Calculations on Cs3RbPt2Cl12 (P-4m2) with PBE yield a polycrystalline shear wave velocity of 1.153 km s⁻¹ and a θD from the mean sound velocity of 120.1 K.
With PBE+D3(BJ), we obtain for Sc2Te3 (R-3m) a volume of 28.4 Å3/atom. Experimentally, Sc2Te3 (Fddd) has a volume of 29.41 Å³/atom (298 K, diffraction).
With PBEsol, we obtain for CsCl-type YCu an electronic DOS in a window of about ±0.4 eV centered on the Fermi energy of 0.701 states/eV per atom.
With PET-OMat-S (machine-learned potential), we obtain for a (100) slab of C54 titanium digermanide (3.7 Å film) a surface energy of 1.34 J/m^2.
With PBE, we obtain for the (110) surface of rock-salt ScS (Fm-3m) (14.6 Å film) (remark: doubtful: it includes the strain energy of another functional's geometry) a surface energy of 0.95 J/m^2.
Calculations on C substituting for P in B6PN5 (P31m) (25% C) with PBEsol yield a calculated largest eigenvalue gap in the neighborhood of the Fermi level of 3.329 eV and a calculated HOMO-LUMO energy gap ΔEHL of 0.000 eV.
Calculations on the (010) surface of Mg3ZnIn2 (P-62m) (14.9 Å film) with r2SCAN yield a surface energy of 0.61 J/m^2.
Calculations on a sheet of WMo2S6 (Cm) (1 layer) with PBEsol yield an EA of 4.26 eV.
With r2SCAN, we obtain for Sn₂S₃Se (Pm) (remark: doubtful: it includes the strain energy of another functional's geometry) a heat of formation of -0.48 eV per atom.
With HSE06@PBE, we obtain for In2GaAlAsP3 (Pmm2) a calculated band gap of 1.53 eV.
With PBEsol, we obtain for a neutral Ti vacancy in Ti₃Se₄ (P6₃/m) (28-atom cell) an electronic DOS in a window of about ±0.4 eV centered on the Fermi energy of 0.616 states/eV per atom.
Calculations on Au replacing Zn in kesterite Cu₂ZnGeTe₄ (1 in 5) with LDA (remark: doubtful: it includes the strain energy of another functional's geometry) yield an energy of substitution of 0.77 eV.
With PBEsol, we obtain for the (110) surface of HfZrN2 (P4/mmm) (9.0 Å film) a work function Φ of 2.25 eV.
Calculations on a (001)-cut slab of Ni₂Cu₃ (about 13 Å thick ({110} on the underlying cubic axes), with Ir for the outermost Ni) with PBE yield a work function Φ of 5.34 eV.
Calculations on P replacing S (site 2 of 4) in TiMoS₄ (R3m) (1 in 16) with LDA (remark: doubtful: it includes the strain energy of another functional's geometry) yield an energy of substitution of 2.33 eV.
With r2SCAN, we obtain for a (100) slab of Al₅P₂As₃ (I-4m2) (5.9 Å film) a calculated band gap of 0.61 eV.
With LDA, we obtain for a (100) slab of HInO₂ (Pmn2₁) (9.8 Å film) an extent of the slab's atomic coordinates along the surface normal of 8.414 Å.
Calculations on a (100) slab of monoclinic gallia (6.0 Å film) with LDA yield a calculated minimum direct band gap of 2.118 eV. Measurements on bulk Ga2O3 (β, C2/m) find a smallest direct gap of 4.9 eV (ARPES).
With r2SCAN, we obtain for Ru₂Pt₂NiAl₅ (P4mm) an electronic DOS in a window of about ±0.2 eV centered on the Fermi energy of 0.338 states/eV per atom.
With PBEsol, we obtain for the (110) surface of Heusler LiAg2Sn (Fm-3m) (6.9 Å film) a mean nearest-neighbour distance of 2.747 Å, an extent of the slab's atomic coordinates along the surface normal of 5.030 Å and a shortest interatomic distance of 2.674 Å.
Calculations on zinc-blende AlAs (F-43m) with PBE yield a volume of 23.6 Å3/atom. Measurements on it find a volume of 22.67 Å³/atom (diffraction).
With PBE+D3(BJ), we obtain for a (010) slab of Ag₂Cu₃Al₅ (C2/m) (6.2 Å film) a work function Φ of 4.59 eV.
With PBEsol, we obtain for the (001) surface of FeMoSi2 (P21) (4.7 Å film) a magnetization M of 0.62 Bohr magnetons per atom.
With HSE06@PBE, we obtain for the (100) surface of LiInO2 (I41/amd) (8.7 Å film) a calculated band gap of 3.28 eV. In experiments on LiInO2 (I41/amd), the optical gap is 4.0 eV (from a Tauc plot, at an unstated temperature, by diffuse reflectance, on a powder).
With PBEsol, we obtain for a (11-20) slab of manganese monoantimonide (MnSb) (P6₃/mmc) (6.0 Å film) a magnetization M of 1.67 Bohr magnetons per atom.
With PBE+D3(BJ), we obtain for an ultrathin sheet of MgPb₃I₈ (P2/m) (1 layer) a mean nearest-neighbour distance of 3.108 Å, a height difference Δz between the highest and lowest atoms of 3.917 Å, a lattice parameter along the a axis of 4.407 Å and a lattice constant b of 15.59 Å.
With PBE+D3(BJ), we obtain for PtSSe (P2₁/m) a volume of 18.5 Å3/atom.
With LDA, we obtain for a (100) slab of MnCoSi (Pnma) (11.2 Å film) a work function Φ of 4.38 eV.
With PBEsol, we obtain for GeSi₉C₂ (Pm) an electronic DOS in a window of about ±0.4 eV centered on the Fermi energy of 0.103 states/eV per atom.
With PBEsol, we obtain for the (11-20) surface of CuPt-ordered AlGaAs2 (R3m) (6.0 Å film) an ionization potential of 5.21 eV.
With PET-MAD-S 1.6 (machine-learned potential), we obtain for Na₄H₃F (Pm-3m) a volume of 13.0 Å3/atom.
With HSE06@PBE, we obtain for a (010)-cut slab of digallium triselenide (Ga₂Se₃) (about 12 Å thick, with S for the outermost Se) an EA of 3.82 eV.